[r2SCAN+U] LiCoPO4 (Pnma): largest site-resolved magnetic moment = 2.62 Bohr magnetons, μ_0M = 0.00 T, E(lowest non-FM order) − E(FM) = -9 meV per magnetic atom [measured: ordered moment 3.54 μB (for Co, at a low temperature, by neutron diffraction, on a single crystal), saturation moment per atom 0.5143 μB (olivine, orthorhombic, along b, pulsed-field magnetization)]
[r2SCAN] Ba2Mn2SbAsF2 (#129): largest site-resolved magnetic moment = 4.14 Bohr magnetons, μ_0M = 0.00 T, E(lowest non-FM order) − E(FM) = -362 meV per magnetic atom
[r2SCAN] Zn2NiGeO5 (#8) (remark: the magnetic order is undecided): largest site-resolved magnetic moment = 1.60 Bohr magnetons, μ_0M = 0.25 T, E(lowest non-FM order) − E(FM) = 0.0 meV per magnetic atom
[r2SCAN+rVV10] VO(OH)2 (#15): largest site-resolved magnetic moment = 0.71 Bohr magnetons, μ_0M = 0.00 T, E(lowest non-FM order) − E(FM) = -2.5 meV per magnetic atom